Hf2Mo (Cmcm), +2% [010] uniaxial strain, lateral dimensions fixed by optB86b-vdW -> density of states within about 0.2 eV of the Fermi level 1.167 states/eV per atom
MgZnSe2 (R3m), -1.2% biaxial strain in the (0001) plane by RS-DDH -> calculated band gap 2.93 eV
Mg3ZnIn2 (P4/mmm) by PET-OMat-S (machine-learned potential) (remark: doubtful: it relaxed to a cell whose proportions differ from the given one's by over 8%) -> formation energy -0.09 eV/atom
copper indium oxide (R-3m), using the CuTlO2 cell parameters by PET-OMat-S (machine-learned potential) (remark: without LO-TO splitting) -> highest zone-center phonon frequency 537 cm-1; vs experiment: unstrained CuInO2 (3-layer polytype, R-3m): highest zone-centre phonon 678 cm⁻¹ (powder, Raman)
BeGeN2 (I-42d) by DFT-PBEsol -> volume 9.2 Å³/atom
BaCu4As2 (Cmmm), -1.2% biaxial strain in the (100) plane by HSE12s+SOC (remark: doubtful) -> energy relative to the unstrained cell 2.415 meV/atom
SrLuCo4Ge4 (Cmmm) by HSEsol -> calculated band gap 0.00 eV
BaCu2HfTe4 (I222) by BLYP -> mean electron effective mass 0.51 m_e
InGaAlVAs4 (Pm), uniaxially strained by +2.4% along [100] by PBEsol+DMFT -> calculated band gap 0.00 eV
Ir6Zn3AlGa2 (Immm) by SevenNet-l3i5 (machine-learned potential) -> transverse speed of sound in a polycrystal 1.752 km/s, elastic Debye temperature 244.9 K
KNa2LaI6 (R3) by DFT-r2SCAN -> lattice constant a 8.198 Å, lattice constant c 22.49 Å, density 3.751 g/cm³, mean distance to the nearest neighbour 3.216 Å, shortest distance from Na to its first shell of neighbours 3.179 Å, longest distance from Na to its first shell of neighbours 3.308 Å
titanium diselenide (Pbcn), (001) plane strained biaxially by -2.4%, remaining dimensions unchanged by rMS-RPBEl (remark: doubtful) -> density of states within about 0.4 eV of the Fermi level 0.384 states/eV per atom